DFT results

compound & symmetry & system & method & remark & result & measured \\
\hline
manganese zinc silicide MnZnSi & P4/nmm & - & HSE & not the ground state; doubtful: the cell isn't fully relaxed & net magnetic moment μ 1.25 μB per atom & - \\
tungsten molybdenum selenide WMo3Se8 & P-6m2 & - & HSE06+D3(BJ) & - & computed band gap 1.12 eV & - \\
Ni3InSnSe2 & R-3m & - & GGA-PBEsol & - & second-order elastic constant C33 178.9 GPa; second-order elastic constant C44 43.09 GPa; ν_VRH 0.307; isotropic aggregate VP 4.186 km s⁻¹; vt (polycrystal) 2.208 km s⁻¹; Debye temperature from elastic wave velocities 288.4 K & - \\
SnZn2SiAsP3 & P1 & - & HSE & - & density 4.298 g/cm^3; ⟨dNN⟩ 2.338 Å; cell parameter a 5.580 Å; b lattice parameter 5.595 Å; c-axis lattice parameter 6.770 Å; average nearest-neighbor distance around As (CN = 4) 2.470 Å & - \\
CoNi5 intermetallic & Cmmm & - & GGA-PBEsol & - & formation energy from the elements 0.00 eV atom⁻¹ & - \\
vanadium molybdenum fluoride VMoF6 & R-3 & uniaxially strained by +2.25% along [11-20] & HSE & - & volume 14.3 Å³ per atom & - \\
zinc blende beryllium telluride & - & uniaxially strained by +0.5% along [001] & r²SCAN & without LO-TO splitting & highest optical phonon frequency at Γ 455 cm-1 & BeTe (F-43m): highest zone-centre phonon 461 cm⁻¹ (film, Raman scattering) \\
Ca2OS & R-3m & - & r²SCAN & - & volume 18.2 Å³ per atom & - \\
Sn2Zn2Mg4CaSr & Amm2 & - & BEEF-vdW & - & volume 26.0 Å³ per atom & - \\
cadmium mercury selenide Cd3Hg2Se5 & R3m & +0.5% biaxial strain parallel to (10-10) & HSE & - & computed band gap 0.64 eV & - \\
SnZnCu2S2Se2 & Fmm2 & - & r²SCAN & without LO-TO splitting & highest optical phonon frequency at Γ 316 cm-1 & - \\
rhombohedral BaTiO3 & R3m & at 8 GPa & GGA-PBEsol & - & Voigt–Reuss–Hill shear modulus 97.88 GPa; Young's modulus (Voigt–Reuss–Hill average) 249.8 GPa; second-order elastic constant C11 350.3 GPa; second-order elastic constant C12 121.0 GPa; second-order elastic constant C13 94.14 GPa & BaTiO3 (P4mm) at ambient pressure: Young's modulus 118 GPa (ceramic, poled); BaTiO3 (tetragonal, P4mm) at ambient pressure: shear modulus 67 GPa (293 K, polycrystal average from single-crystal data) \\
cadmium mercury bismuth arsenide Cd3HgBi4As4 & P3m1 & - & HSE & - & average DOS within approximately ±0.4 eV of the Fermi level 0.312 states/eV per atom; mixing energy relative to HgBiAs and CdBiAs in the P3m1 structure 4.191 meV/atom & - \\
Sc3Ru2Cd intermetallic & P4/mmm & - & SG4 & - & second-order elastic constant C44 51.55 GPa; ν_VRH 0.305; isotropic aggregate VP 5.017 km s⁻¹; vt (polycrystal) 2.658 km s⁻¹; Debye temperature from elastic wave velocities 338.9 K & - \\
Ca3Ta2O8 & C2/m & - & GGA-PBEsol & - & formation energy from the elements -2.99 eV atom⁻¹ & - \\
titanium cobalt boride TiCo3B & Pm-3m & - & HISS & - & computed band gap 0.00 eV & - \\